Calculations on CaLiZrIn [No. 216] with r²SCAN (remark: without LO-TO splitting) yield a highest-frequency Γ mode without LO–TO splitting of 300 cm⁻¹.
Calculations on Ti₃Fe [No. 71] with PET-OMat-S (machine-learned potential) (remark: without LO-TO splitting) yield a highest-frequency Γ mode without LO–TO splitting of 293 cm⁻¹.
Calculations on ordered Mg₀.₅Zn₀.₅O [No. 141] (at the lattice parameters of MgNiO₂) with r²SCAN yield a lowest zone-center optical phonon frequency (negative if imaginary) of 169.8 cm⁻¹.
With rev-vdW-DF2, we obtain for Ba₂InSi₃ [No. 8] (at the lattice parameters of Ba₂InGa₃) a mean density of states in a window of roughly ±0.2 eV centred on E_F of 0.574 states/eV per atom.
Calculations on In2AlGa2P4As [Cm] with LDA (remark: doubtful: it includes the strain energy of another functional's geometry) yield an energy of mixing ΔE_mix (reference states: In₂Al₃P₄As and In₂Ga₃P₄As, both in space group Imm2) of -0.671 meV/atom.
Calculations on Na₄Li₂PSb [No. 38] with MS1 (remark: doubtful: it includes the strain energy of another functional's geometry) yield an E_f of -0.46 eV/atom.
With HISS, we obtain for B2 PdAl [Pm-3m] (-1.2% biaxial strain in the (001) plane) (remark: doubtful: the k-mesh, or the interpolation on it, may be too coarse) an average volume per atom of 14.1 Å³/atom.
With HSE, we obtain for Sc₃CoAl₃Ga₂ [No. 189] a mean density of states in a window of roughly ±0.2 eV centred on E_F of 0.305 states/eV per atom.
With revTPSS, we obtain for ZrVBr6 [P-31m] a magnetic moment per atom of 0.00 μB per atom.
With GGA-PBEsol, we obtain for PbCdSn2Te3Se [Pmmm] (remark: doubtful: the cell and its end members may not have kept one structure) an energy of mixing ΔE_mix (reference states: PbCdSn₂Se₄ and PbCdSn₂Te₄, both in space group Pmmm) of 13.28 meV/atom.
Calculations on HfTeSe [No. 12] ((100) in-plane biaxial strain of +1.5%) with r2SCAN+D3(BJ) (remark: without LO-TO splitting) yield a highest-frequency Γ mode without LO–TO splitting of 200 cm⁻¹.
With r2SCAN+D3(BJ), we obtain for LaClBrI [No. 160] a calculated band gap E_g of 2.71 eV.
Calculations on CoAuIn [No. 74] with OFR2 yield an E_f of 0.04 eV/atom.
Calculations on AuCu₂PSe₄ [No. 121] with GGA-PBEsol yield an E_f of -0.07 eV/atom.
With r²SCAN, we obtain for ScN [No. 187] an average volume per atom of 11.7 Å³/atom. Experiment gives ScN (Fm-3m) a volume of 10.94 Å³/atom (diffraction).
Calculations on SrCa₂As₂ [No. 164] ((0001) in-plane biaxial strain of -2.4%) with GGA-PBEsol (remark: without LO-TO splitting) yield a highest-frequency Γ mode without LO–TO splitting of 229 cm⁻¹.